DFT results

compound & space group & system & theory & average volume per atom [Å³/atom] & lab value \\
\hline
rhombohedral Nd$_2$Li$_3$Ag & R$\bar{3}$m & +2% [0001] uniaxial strain & PBEsol & 22 & - \\
monoclinic W$_3$Hf$_2$Si$_{10}$ & C2/m & - & PET-OMat-S (machine-learned potential) & 15 & - \\
hexagonal K$_6$CO & P$\bar{6}$m2 & - & PBEsol & 29 & - \\
YAl2Cu3O6 & C2/m & - & PBEsol & 11 & - \\
tetragonal LuScAl$_2$O$_6$ & I$\bar{4}$2m & - & PBEsol & 10 & - \\
rhombohedral In$_4$AlP$_2$Sb$_3$ & R3m & - & PBEsol & 30 & - \\
19H-SiC & - & (11$\bar{2}$0) biaxial strain, ε = +2.25% & CHGNet 0.3.0+D3(BJ) (machine-learned potential) & 11 & unstrained SiC (P3m1): volume 10.34 Å³/atom (diffraction) \\
α-quartz SiO$_2$ & P3$_2$21 & -2.4% [0001] uniaxial strain & SevenNet-l3i5+D3(BJ) (machine-learned potential) & 12 & unstrained SiO2 (P3221): volume 12.55 Å³/atom (diffraction) \\
Ba8As4OH2 & I4/mmm & -0.5% uniaxial strain along [001] & SevenNet-0 (machine-learned potential) & 32 & - \\
Ba2TiPbO6 & Amm2 & -1.5% biaxial strain in the (001) plane & LDA+U & 14 & - \\
zinc blende HgTe & - & - & PET-MAD-S 1.6 (machine-learned potential) & 36 & volume 33.70 Å³/atom (diffraction) \\
orthorhombic Cd$_3$F$_2$Br$_2$Cl$_2$ & Fmmm & +0.5% [001] uniaxial strain & LDA & 27 & - \\
BaNi2As2O8 & R-3 & - & PBE+U & 13 & volume 12.82 Å³/atom (diffraction) \\
monoclinic In$_6$Se$_7$ & P2$_1$/m & pressure: 0.5 GPa & PBEsol & 25 & In6Se7 (P21) at ambient pressure: volume 25.55 Å³/atom (diffraction) \\
trigonal InGaP$_2$ & P3m1 & (0001) biaxial strain, ε = +4.5% & PBE & 25 & - \\
YScB2O6 & R-3 & - & LDA & 11 & - \\